First-principles data

* Cu₂ZnZrSe₄ in No. 121: PBEsol average volume per atom 22.5 Å^3/atom
* Mg₂Sn₄Se₅Te in No. 156: PBEsol average volume per atom 25.4 Å^3/atom
* In₂SSe₂ in No. 44: PBEsol average volume per atom 27.5 Å^3/atom
* MoCl₆ in No. 162, at 2 gigapascals: r2SCAN+D3(BJ) average volume per atom 22.5 Å^3/atom
* Ge3SeS5 in R3: rVV10 average volume per atom 21.0 Å^3/atom
* HfFeGa₅ in No. 123, uniaxial strain ε = -1.2% along [100]: PET-OMAD-S (machine-learned potential) average volume per atom 15.5 Å^3/atom
* YCo₂Ni₂Sn in No. 65: rVV10 average volume per atom 15.6 Å^3/atom
* Na₂ScInBr₆ in No. 146: PET-OMat-S (machine-learned potential) average volume per atom 33.1 Å^3/atom
* Al₆PAs₅ in No. 115: GFN1-xTB (tight binding) average volume per atom 21.6 Å^3/atom
* SnHfO₃ in No. 167: MS0 average volume per atom 13.5 Å^3/atom
* ScGa₄AlP₆ in No. 156: r2SCAN+SOC average volume per atom 21.2 Å^3/atom
* GaAlSb₂ in No. 160, +2.4% equibiaxial strain in (0001): PBEsol average volume per atom 29.8 Å^3/atom
* SiGe in P-6m2: r2SCAN average volume per atom 21.3 Å^3/atom
* Mg4SiSn in P4/mmm: r2SCAN average volume per atom 23.4 Å^3/atom
* SrCa₂TeO₆ in No. 148: MACE-MPA-0+D3(BJ) (machine-learned potential) average volume per atom 14.4 Å^3/atom
* ZnV₂O₆ in No. 5, -1.5% equibiaxial strain in (100): PET-OMat-S (machine-learned potential) average volume per atom 14.0 Å^3/atom
* BeSe in No. 164: r2SCAN+rVV10 average volume per atom 18.5 Å^3/atom
* InPO4 in F-43m: PBEsol average volume per atom 22.4 Å^3/atom [lab value: InPO4 (Cmcm): volume = 11.75 Å³/atom (diffraction)]
* NbSi₂ in No. 63: LDA average volume per atom 14.6 Å^3/atom [lab value: NbSi2 (P6222): volume = 14.60 Å³/atom (diffraction)]
* VP in No. 109: PET-OMAD-S (machine-learned potential) average volume per atom 12.9 Å^3/atom [lab value: VP (P63/mmc): volume = 13.62 Å³/atom (diffraction)]
* SnCoGe in No. 216: r2SCAN+rVV10 average volume per atom 16.9 Å^3/atom
* VZrCN in No. 160: r2SCAN average volume per atom 10.6 Å^3/atom
* Li₅AgCu₄ in No. 65, uniaxial strain ε = -1.5% along [100]: r2SCAN average volume per atom 13.6 Å^3/atom
* MoVB₄ in No. 71: HISS average volume per atom 8.0 Å^3/atom
* Mg2Be3S2Se3 in R3m: PET-OMAD-S (machine-learned potential) average volume per atom 19.1 Å^3/atom
* Co2FeAl in Fm-3m, -1.2% uniaxial strain along [001]: EAM (force field) average volume per atom 12.1 Å^3/atom
* Mg₂Zn₃Se₄Te in No. 160, uniaxial strain ε = -3.6% along [11̄00]: PBEsol average volume per atom 24.7 Å^3/atom
* VFeP in No. 194: PBEsol average volume per atom 11.0 Å^3/atom
* PbBe₃TeSSe₂ in No. 8: PBEsol average volume per atom 21.1 Å^3/atom
* MoIr in P4/mmm: PBEsol average volume per atom 14.5 Å^3/atom [lab value: MoIr (Pmma): volume = 14.64 Å³/atom (diffraction)]
* Ti₄FeNi in No. 123: HSE06 average volume per atom 14.2 Å^3/atom
* Hf3Au in Pm-3n: PBEsol average volume per atom 19.6 Å^3/atom